Crystal; Space group; System; observed; Functional; Remark; VBM depth below vacuum [eV]
CuGaS2; Pmn21; (100) surface, 5.7 Å film; -; r2SCAN+D3(BJ)-ATM; -; 5.46
ordered Sn0.5Ge0.5; F-43m; (110) surface, 6.6 Å film with H-terminated surfaces; -; DFT (PBEsol); -; 4.64
rocksalt yttrium mononitride; Fm-3m; (001) surface, 12.3-Å-thick slab; -; DFT (PBEsol); -; 3.29
MoTeSe; -; ultrathin sheet; -; HSE06@PBE; doubtful; 5.20
wurtzite GaN; P63mc; (10-10) surface, 5.5 Å film; "GaN (P63mc): ionisation energy 7.5 eV (p-type; sum of electron affinity and band gap)"; DFT-LDA; -; 5.99
BiSb3Se4Te2; Pm; ultrathin sheet, 1-layer-thick film; -; PBE+D3(BJ); -; 5.51
indium(III) arsenide; Pa-3; (001) surface, 7.4-Å-thick slab; InAs (F-43m): ionisation energy 5.31 eV (photothreshold); DFT (PBE); doubtful: the cells may differ in a second way, such as a distortion that only some of them made, so their differences needn't come from the stated change; 5.11
BiSbTe3; -; neutral Sb-on-Bi antisite in a sheet, 35-atom cell; -; PBEsol+D3(BJ); -; 5.25
ordered Rb0.5K0.5Br0.5I0.5; P4/mmm; (110) surface, 14.1-Å-thick slab; -; PBE+D3(BJ); -; 5.76
rocksalt sodium iodide; -; (110) surface, 11.3-Å-thick slab; NaI (Fm-3m): ionisation energy 7.3 eV (photoemission threshold); DFT (PBEsol); -; 5.55
indium(III) phosphide; -; slab model of the (110) surface, ca. 8 Å thick, outermost phosphorus exchanged for nitrogen; -; DFT (PBE); -; 4.83
GaAl2P3; P3m1; (11-20) surface, 5.8 Å film; -; MS2; -; 5.79
NaCl-type barium monoselenide; -; (001) surface, 13.3-Å-thick slab; BaSe (cubic, Fm-3m): ionisation energy 4.7 eV (298 K, photoelectric threshold); PBE+D3; -; 4.23
Sc3Al2N5; C2/m; (100) surface, 13.9 Å film; -; HSE06+D3(BJ); -; 5.03
silver diphosphide; P21/c; (100) surface, 11.3-Å-thick slab; -; PBE+D3; -; 3.76
antimony(III) sulfide; -; ultrathin sheet; -; DFT-LDA; -; 5.41
lanthanum lutetium oxide; P3m1; (11-20) surface, 7.5-Å-thick slab; -; PBE+D3(BJ); -; 4.18
magnesium germanium nitride; P3m1; (11-20) surface, 12.8-Å-thick slab; -; r2SCAN meta-GGA; -; 4.85
lithium calcium orthosilicate; I-42m; (100) surface, 5.0-Å-thick slab; -; BLYP+D3(BJ); -; 6.35
ordered Hf0.5Zr0.5O2; Pc; (010) surface, 5.2-Å-thick slab; -; PBE0@PBE; -; 8.92
Al5P3N2; R3m; (11-20) surface, 5.4-Å-thick slab; -; HSE06 hybrid DFT; -; 5.79
HfSnN2Cl2; -; ultrathin sheet; -; DFT (PBEsol); -; 7.01
W2SSe2Te; Cm; sheet, 1 layer; -; DFT-LDA; doubtful; 5.05
zinc tin trioxide; -; slab model of the (001) surface, ~12 Å thick; -; DFT (PBE); -; 7.95
ordered Si1.5Ge0.5C; C2221; (110) surface, 13.6-Å-thick slab; -; PW91; -; 4.78
zirconium(IV) sulfide; P21/c; (010) surface, 6.3-Å-thick slab; ZrS2 (P-3m1): ionisation energy 6.9 eV (single crystal, (001) face, photoemission threshold); DFT (PBE); -; 4.38
2H-aluminium nitride; -; (11-20) surface, 11.0-Å-thick slab; AlN (P63mc): ionisation energy 9.5 eV (air-exposed epitaxial film, unchanged after sputter and anneal, synchrotron ARUPS); DFT (PBE); -; 5.79
titania-II; -; (100) surface, 9.2-Å-thick slab; TiO2 (phase not stated): ionisation energy 7.3 eV; DFT (PBE); -; 7.76
CuPt-ordered InAs0.5Sb0.5; -; (11-20) surface, 8.9-Å-thick slab; -; DFT (PBEsol); -; 4.74
AlIn4GaSe6; -; ultrathin sheet; -; HSE03; doubtful; 6.23
AgGaSSe; Cc; (010) surface, 12.3-Å-thick slab; -; HSE06@PBE; -; 6.48
molybdenum(IV) selenide; -; ultrathin sheet; -; WC; -; 5.38